Simulation summary

Crystal  Symmetry  Case  Functional  Remark  Result  experiment
SrCu₃InS₄  Ama2, no. 40  -  DFT (PBEsol)  -  photon energy at which the absorption coefficient reaches 10 μm⁻¹ 1.900 eV; spectral reflectance at 589 nm 30.75 %; RI at 589 nm 3.370; k at 589 nm 0.606; RI at 193 nm 1.970; k at 193 nm 1.735  -
CuSiF₆  P3̄1c, no. 163  -  DFT (r2SCAN)  -  cell volume per atom 10.5 Å3/atom  -
PbHfN₂  P4/nmm, no. 129  lattice parameters set to BaHfN₂ values  DFT (PBEsol)  -  m_e* 0.27 m_e  -
Ba₂AlAgO₄  P4/mmm, no. 123  -  DFT (r2SCAN)  doubtful  m_e* 1.40 m_e  -
Zr₃Se₅Te  R3, no. 146  -3% isotropic strain within the (0001) plane  rev-vdW-DF2  -  electronic density of states near the Fermi level (within about 0.2 eV) 0.193 states/eV per atom; energy relative to the unstrained structure 17.29 meV per atom; average in-plane normal stress (+ tensile, − compressive) -3.595 GPa  -
GeSi3C3  R3m  -  DFT (PBEsol)  -  electronic density of states near the Fermi level (within about 0.4 eV) 0.198 states/eV per atom  -
SnAt₂  R3̄m, no. 166  -  rVV10  -  cell volume per atom 43.8 Å3/atom  -
Pb₃HgSSe₃  Pm, no. 6  lattice parameters set to Cd₃HgSSe₃ values  DFT (r2SCAN)  -  photon energy at which the absorption coefficient reaches 10 μm⁻¹ 1.634 eV; spectral reflectance at 589 nm 39.66 %; RI at 589 nm 4.050; k at 589 nm 1.159; RI at 193 nm 1.143; k at 193 nm 2.046  -
Mn₂CoS₂O₄  Cm, no. 8  -0.8% uniaxial deformation along [010]  r2SCAN+rVV10  -  electronic density of states near the Fermi level (within about 0.2 eV) 0.262 states/eV per atom; electron spin polarization in an energy window around E_F -43.88 %; largest local magnetic moment (spin contribution) 2.725 μB; energy relative to the unstrained structure 0.448 meV per atom; longitudinal stress in uniaxial tension (+) or compression (−) -1.565 GPa  -
Ta₂Co₃NiSi₄  P4̄m2, no. 115  lattice parameters set to Hf₂Co₃NiSi₄ values  DFT (PBEsol)  -  magnetization M 0.07 μ_B/atom  -
Na₂IrBr₆  Fm3̄m, no. 225  -  rMGGAC  -  electronic density of states near the Fermi level (within about 0.2 eV) 0.877 states/eV per atom  -
B11 TiAu  P4/nmm, no. 129  +0.8% uniaxial deformation along [001]  DFT (r2SCAN)  -  a 3.317 Å; lattice constant c 6.139 Å; calculated density 12.04 g cm⁻³; ⟨d_NN⟩ 2.722 Å; shortest Au–neighbor distance in the first coordination shell 2.722 Å; first-shell Au bond distance (max.) 3.317 Å  unstrained TiAu (P4/nmm): a = 3.335, c = 6.028 Å
Ca₂PdAu₃In₂  P3m1, no. 156  +2% isotropic strain within the (0001) plane  LAK  -  electronic density of states near the Fermi level (within about 0.2 eV) 0.445 states/eV per atom  -
W₂SeTe₃  Pm, no. 6  +0.75% isotropic strain within the (001) plane  rev-vdW-DF2  -  electronic density of states near the Fermi level (within about 0.2 eV) 0.235 states/eV per atom; energy relative to the unstrained structure 1.369 meV per atom; average in-plane normal stress (+ tensile, − compressive) 1.210 GPa  -
Y₂ZrIr₃  P4/mmm, no. 123  -2% isotropic strain within the (001) plane  DFT (r2SCAN)  -  out-of-plane strain ε_⊥ for the (001) orientation 1.591 %  -
Rh5CuGa4  P4/mmm  -  MS-B86bl  -  electronic density of states near the Fermi level (within about 0.2 eV) 0.331 states/eV per atom  -
C3H9ClSi  P21/m  at 2 GPa  HSE06+D3  -  a 5.906 Å; lattice parameter b 7.225 Å; lattice constant c 6.244 Å; calculated density 1.355 g cm⁻³; ⟨d_NN⟩ 1.214 Å; shortest H–neighbor distance in the first coordination shell 1.088 Å  C3H9ClSi (P21/m): a = 6.292, b = 7.735, c = 6.745 Å (single crystal, 157 K, single-crystal X-ray diffraction, on the paper's own axes)
SrCaNb₂O₆  Pmn2₁, no. 31  +0.75% uniaxial deformation along [010]  DFT (PBEsol)  -  electronic density of states near the Fermi level (within about 0.4 eV) 0.299 states/eV per atom; energy relative to the unstrained structure 0.311 meV per atom; longitudinal stress in uniaxial tension (+) or compression (−) 1.208 GPa  -
RbNiO₆I  P312, no. 149  under 6 GPa  HSE06+BSE  -  median ħω of optical transitions 5.434 eV  -
SrIr₃Al₂  P6/mmm, no. 191  -  DFT (r2SCAN)  -  cell volume per atom 17.6 Å3/atom  -
SnSe₂  R3̄m, no. 166  lattice parameters set to ZrSe₂ values  r2SCAN+D3(BJ)  -  G_VRH 19.09 GPa; modulus of elasticity (Hill average) 48.27 GPa; second-order elastic constant C11 119.2 GPa; second-order elastic constant C12 30.73 GPa; second-order elastic constant C13 12.23 GPa  -
LuNbO₄  I4₁/amd, no. 141  -  WC  -  m_e* 1.00 m_e  -
LiNiC₂O₆  R3̄, no. 148  -  rMS-RPBEl  -  electronic density of states near the Fermi level (within about 0.2 eV) 0.351 states/eV per atom; electron spin polarization in an energy window around E_F 100 %; largest local magnetic moment (spin contribution) 1.129 μB  -
PdHgIn4  Fd-3m  -  DFT (r2SCAN)  -  calculated density 8.724 g cm⁻³; ⟨d_NN⟩ 2.797 Å; a 13.26 Å  -